Crystal & Space group & System & Functional & Result & experiment \\
\hline
Cs$_2$Se$_2$ & Pbam & gap: HSE06, wavelength: 480, thickness: 500 & r²SCAN+rVV10 with independent particles and HSE06's gap, at long wavelengths & long-wave refractive index by independent particles 2.07; long-wave birefringence by independent particles 0.231 & - \\
BiTe2 & C2/m & - & r²SCAN+rVV10 & calculated band gap 0.64 eV & - \\
K$_3$VO$_4$ & Cmc2$_1$ & - & DFT-HSE06 & calculated least direct gap 5.54 eV & - \\
Rb2BaPuO6 & R-3 & - & DFT-HSE06 & calculated band gap 2.49 eV & - \\
Sr2YTaO6 & I4/m & - & r²SCANh & volume 14.1 Å³ per atom & Sr2YTaO6 (P21/c): volume = 14.04 Å³/atom (293 K, diffraction) \\
ScAlO$_3$ & C2/c & - & DFT-PBE & volume 11.5 Å³ per atom & ScAlO3 (Pnma): volume = 9.30 Å³/atom (283 K, diffraction) \\
YSeCl & Pnma & - & DFT-HSE06 & calculated least direct gap 2.07 eV & - \\
KMoO$_2$(AsO$_4$) & P-1 & - & r²SCAN+rVV10 & bulk modulus 43 GPa & - \\
K$_3$SbS$_3$ & R3c & - & DFT-r2SCAN & volume 30.2 Å³ per atom & - \\
GdTaIr2Sb2 & I-42d & - & DFT-r2SCAN & volume 21.6 Å³ per atom & - \\
NaSrSb & Pnma & - & DFT-HSE06 & calculated least direct gap 1.74 eV & - \\
RbReNCl5 & P-1 & - & r²SCAN+rVV10 & net moment 0.00 μB per atom & - \\
GdPS & Pnma & - & DFT-PBE & bulk modulus 82 GPa & - \\
ReCoOsB$_2$ & Imm2 & - & DFT-r2SCAN & shear modulus 143 GPa; Young's modulus 381 GPa & - \\
Rb$_2$CrBr$_2$Cl$_2$ & Cmce & - & r²SCAN+rVV10 & density 3.59 g/cm³; energy above competing phases -17 meV/atom; cohesive energy 3.38 eV/atom & - \\
GeSb$_4$Te$_4$ & P-3m1 & - & r²SCAN+D4 & energy of formation -0.07 eV per atom & - \\
Mn$_2$(BF$_4$)F$_3$ & C2 & - & r²SCAN+U & volume 12.8 Å³ per atom & - \\
TlScZrS$_4$ & C2/c & - & r²SCAN+rVV10 & calculated band gap 1.64 eV & - \\
LiMnMo$_2$O$_8$ & P1 & - & r²SCAN+U & volume 11.0 Å³ per atom & - \\
BaAg$_2$SiS$_4$ & I222 & - & DFT-r2SCAN & net moment 0.00 μB per atom & - \\
PaPS & Cmmm & no spin & r²SCAN+rVV10 & volume 19.2 Å³ per atom & - \\
Tl$_2$Ni$_3$S$_4$ & Fddd & - & DFT-PBE & net moment 0.00 μB per atom & - \\
Ca$_3$La$_4$Rh$_3$ & I-43d & - & DFT-r2SCAN & net moment 0.00 μB per atom & - \\
TiCoP & P-62m & - & DFT-r2SCAN & largest atomic moment 0.58 μB; magnetisation 0.18 T; size of the spin polarisation at Fermi level 11 %; lead of parallel spins over the best other order 6 meV per magnetic atom & - \\